Simulation summary

tetragonal BiYZr (P4/nmm, #129); r2SCAN meta-GGA; lattice parameter a: 4.365 angstrom; c-axis lattice parameter: 8.394 angstrom; D$_{calc}$: 8.080 g/cm^3; mean NN distance: 3.126 angstrom
HgSbP (Cm), -1.6% uniaxial strain along [010]; r2SCAN+D3(BJ); lattice parameter a: 6.410 angstrom; length of lattice vector b: 3.634 angstrom; c-axis lattice parameter: 7.538 angstrom; D$_{calc}$: 6.956 g/cm^3; mean NN distance: 2.836 angstrom; shortest Hg–neighbor distance in the first coordination shell: 3.398 angstrom
cubic BeTe (F$\bar{4}$3m, #216); r2SCAN meta-GGA; lattice parameter a: 5.663 angstrom; D$_{calc}$: 4.998 g/cm^3; mean NN distance: 2.452 angstrom; shortest Te–neighbor distance in the first coordination shell: 2.452 angstrom; longest Te–neighbour distance in the first coordination sphere: 2.452 angstrom; vs experiment: a = 5.626 Å (sphalerite, 298 K), density = 5.09 g/cm³ (zincblende, calculated density)
tetragonal MgS$_{3}$Zn$_{2}$ (I$\bar{4}$m2, #119); r2SCAN meta-GGA; lattice parameter a: 3.868 angstrom; c-axis lattice parameter: 16.45 angstrom; D$_{calc}$: 3.389 g/cm^3; mean NN distance: 2.358 angstrom; shortest S–neighbor distance in the first coordination shell: 2.342 angstrom; longest S–neighbour distance in the first coordination sphere: 2.426 angstrom
trigonal Hg$_{3}$SSe$_{2}$ (P3m1, #156); r2SCAN meta-GGA; lattice parameter a: 4.310 angstrom; c-axis lattice parameter: 21.17 angstrom; D$_{calc}$: 7.721 g/cm^3; mean NN distance: 2.629 angstrom; shortest Hg–neighbor distance in the first coordination shell: 2.571 angstrom; longest Hg–neighbour distance in the first coordination sphere: 2.695 angstrom
monoclinic Ba$_{2}$Bi$_{2}$O$_{5}$ (P2$_{1}$/c, #14); r2SCAN meta-GGA; lattice parameter a: 7.416 angstrom; length of lattice vector b: 7.543 angstrom; c-axis lattice parameter: 6.169 angstrom; D$_{calc}$: 7.560 g/cm^3; mean NN distance: 2.207 angstrom; β (conventional cell): 100.4 °; vs experiment: a = 7.341, b = 7.579, c = 6.072 Å (synchrotron X-ray and neutron powder diffraction, on the paper's own axes)
monoclinic BiBr$_{3}$ (C2/m, #12), -0.5% equibiaxial strain in (001); r2SCAN+rVV10; lattice parameter a: 7.097 angstrom; length of lattice vector b: 12.29 angstrom; c-axis lattice parameter: 6.839 angstrom; D$_{calc}$: 5.319 g/cm^3; mean NN distance: 2.871 angstrom; shortest Bi–neighbor distance in the first coordination shell: 2.870 angstrom; vs experiment: unstrained BiBr3 (P21/c): density = 5.7 g/cm³ (298 K)
trigonal Hf$_{2}$PtS$_{6}$ (P$\bar{3}$m1, #164), uniaxially strained by +1% along [11$\bar{2}$0]; HSE06+D3; lattice parameter a: 3.584 angstrom; c-axis lattice parameter: 17.27 angstrom; D$_{calc}$: 6.398 g/cm^3; mean NN distance: 2.475 angstrom; shortest S–neighbor distance in the first coordination shell: 2.381 angstrom; longest S–neighbour distance in the first coordination sphere: 2.531 angstrom
Sn4STe3 (C2/m); DFT (PBEsol); lattice parameter a: 14.42 angstrom; length of lattice vector b: 4.362 angstrom; c-axis lattice parameter: 7.489 angstrom; D$_{calc}$: 6.361 g/cm^3; mean NN distance: 3.000 angstrom; β (conventional cell): 99.64 °
orthorhombic Ag$_{3}$La$_{2}$Pt$_{4}$Zn (C222, #21), +1% equibiaxial strain in (100); r2SCAN meta-GGA; lattice parameter a: 5.595 angstrom; length of lattice vector b: 12.97 angstrom; c-axis lattice parameter: 5.696 angstrom; D$_{calc}$: 11.63 g/cm^3; mean NN distance: 2.766 angstrom; shortest Zn–neighbor distance in the first coordination shell: 2.662 angstrom
rhombohedral Cs$_{3}$F$_{4}$Tl (R3m, #160); r2SCAN meta-GGA; lattice parameter a: 8.439 angstrom; c-axis lattice parameter: 10.26 angstrom; D$_{calc}$: 5.344 g/cm^3; mean NN distance: 2.690 angstrom; mean nearest-neighbour (NN) distance of cesium for a coordination number of 6: 3.015 angstrom
tetragonal CoLi$_{2}$O$_{2}$S$_{2}$Sr$_{2}$ (I4/mmm, #139), uniaxially strained by -0.75% along [001]; DFT (PBEsol); lattice parameter a: 3.819 angstrom; c-axis lattice parameter: 18.92 angstrom; D$_{calc}$: 4.141 g/cm^3; mean NN distance: 2.276 angstrom; shortest O–neighbor distance in the first coordination shell: 1.910 angstrom; longest O–neighbour distance in the first coordination sphere: 1.910 angstrom
orthorhombic AlAu$_{2}$Zr (Immm, #71); r2SCAN meta-GGA; lattice parameter a: 4.684 angstrom; length of lattice vector b: 4.686 angstrom; c-axis lattice parameter: 6.580 angstrom; D$_{calc}$: 11.78 g/cm^3; mean NN distance: 2.862 angstrom; mean nearest-neighbour (NN) distance of gold for a coordination number of 8: 2.862 angstrom
trigonal In$_{2}$Rh$_{2}$Sn (P$\bar{3}$m1, #164), -1.5% equibiaxial strain in (0001); r2SCAN meta-GGA; lattice parameter a: 4.392 angstrom; c-axis lattice parameter: 5.625 angstrom; D$_{calc}$: 9.791 g/cm^3; mean NN distance: 2.709 angstrom; shortest Rh–neighbor distance in the first coordination shell: 2.665 angstrom; longest Rh–neighbour distance in the first coordination sphere: 3.020 angstrom
orthorhombic Ca$_{2}$NiPdZn (Imm2, #44), +1.5% equibiaxial strain in (001); r2SCAN meta-GGA; lattice parameter a: 4.245 angstrom; length of lattice vector b: 8.872 angstrom; c-axis lattice parameter: 5.422 angstrom; D$_{calc}$: 5.052 g/cm^3; mean NN distance: 2.702 angstrom; shortest Pd–neighbor distance in the first coordination shell: 2.610 angstrom
orthorhombic CuNbNi$_{6}$ (Cmmm, #65), 8 GPa; r2SCAN meta-GGA; lattice parameter a: 5.039 angstrom; length of lattice vector b: 6.928 angstrom; c-axis lattice parameter: 5.045 angstrom; D$_{calc}$: 9.592 g/cm^3; mean NN distance: 2.460 angstrom; shortest Cu–neighbor distance in the first coordination shell: 2.463 angstrom
orthorhombic Cd$_{2}$PbS$_{3}$ (Imm2, #44), uniaxially strained by +1.5% along [001]; r2SCAN meta-GGA; lattice parameter a: 4.206 angstrom; length of lattice vector b: 13.17 angstrom; c-axis lattice parameter: 6.161 angstrom; D$_{calc}$: 5.139 g/cm^3; mean NN distance: 2.589 angstrom; shortest S–neighbor distance in the first coordination shell: 2.538 angstrom
α-AgGaO$_{2}$, 5 GPa; r2SCAN meta-GGA; lattice parameter a: 2.956 angstrom; c-axis lattice parameter: 18.52 angstrom; D$_{calc}$: 7.449 g/cm^3; mean NN distance: 2.006 angstrom; shortest Ga–neighbor distance in the first coordination shell: 1.982 angstrom; longest Ga–neighbour distance in the first coordination sphere: 1.982 angstrom; vs experiment: AgGaO2 (3-layer polytype, R-3m) at ambient pressure: a = 2.989, c = 18.523 Å (powder XRD)
ZrSn2S4Se2 (Cm), -0.75% biaxial strain in the (010) plane; r2SCAN+D3(BJ); lattice parameter a: 13.55 angstrom; length of lattice vector b: 3.726 angstrom; c-axis lattice parameter: 8.890 angstrom; D$_{calc}$: 4.720 g/cm^3; mean NN distance: 2.571 angstrom; shortest Se–neighbor distance in the first coordination shell: 2.650 angstrom
NaAgZnSiTe4 (I-4); HSE06 hybrid DFT; lattice parameter a: 6.729 angstrom; c-axis lattice parameter: 11.19 angstrom; D$_{calc}$: 4.816 g/cm^3; mean NN distance: 2.643 angstrom
cubic KO$_{3}$Ta (Pm$\bar{3}$m, #221), uniaxially strained by +1% along [111]; r2SCAN meta-GGA; lattice parameter a: 3.996 angstrom; D$_{calc}$: 6.975 g/cm^3; mean NN distance: 2.161 angstrom; shortest Ta–neighbor distance in the first coordination shell: 1.998 angstrom; longest Ta–neighbour distance in the first coordination sphere: 1.998 angstrom; average strain perpendicular to the loading direction: -0.277 %; vs experiment: unstrained KO3Ta (cubic perovskite, Pm-3m): a = 3.989 Å; unstrained KO3Ta (perovskite type, Pm-3m): density = 7.013 g/cm³ (X-ray cell volume)
monoclinic Cl$_{2}$V (C2/m, #12); r2SCAN+D3(BJ); lattice parameter a: 6.043 angstrom; length of lattice vector b: 3.607 angstrom; c-axis lattice parameter: 5.811 angstrom; D$_{calc}$: 3.195 g/cm^3; mean NN distance: 2.472 angstrom; β (conventional cell): 91.11 °; vs experiment: Cl2V (hexagonal, P-3m1): density = 3.09 g/cm³
trigonal AlGeP (P3m1, #156); r2SCAN meta-GGA; lattice parameter a: 3.920 angstrom; c-axis lattice parameter: 9.641 angstrom; D$_{calc}$: 3.380 g/cm^3; mean NN distance: 2.379 angstrom
orthorhombic Co$_{5}$Nb (Cmmm, #65); r2SCAN meta-GGA; lattice parameter a: 3.558 angstrom; length of lattice vector b: 11.03 angstrom; c-axis lattice parameter: 3.577 angstrom; D$_{calc}$: 9.172 g/cm^3; mean NN distance: 2.458 angstrom; mean nearest-neighbour (NN) distance of niobium for a coordination number of 12: 2.594 angstrom